According to PET-OMat-S (machine-learned potential), FeMnNb in Imma, #74 has a mean atomic volume of 13.1 Å³/atom.
At the DFT (PBEsol) level, Mg2SeS in P-4m2, #115 (-2% axial strain in the [100] direction) shows a mean atomic volume of 24.1 Å³/atom.
At the MACE-MPA-0 (machine-learned potential) level, NiPtCo2 in Pmma, #51 shows a mean atomic volume of 12.3 Å³/atom.
At the vdW-DF2 level, Ga5N4P in I-4m2, #119 shows a mean atomic volume of 14.2 Å³/atom.
As measured, AgInSe2 (I-42d) has a volume of 27.27 Å³/atom (diffraction). According to DFT-LDA, AgInSe2 in P3m1 has a mean atomic volume of 26.9 Å³/atom.
At the DFT (PBEsol) level, In4Ni2Pt in R-3m, #166 (+3% axial strain in the [0001] direction) shows a mean atomic volume of 19.0 Å³/atom.
At the SevenNet-0 (machine-learned potential) level, Zr4NbC3N2 in R-3m shows a mean atomic volume of 12.4 Å³/atom.
According to OFR2, AgPt4La in F-43m, #216 has a mean atomic volume of 18.2 Å³/atom.